Benchmark for YSiO2N (Cmcm)

Volume
- calculated, r2SCAN: 12.95 Å³/atom
- measured: 12.95 Å³/atom (diffraction)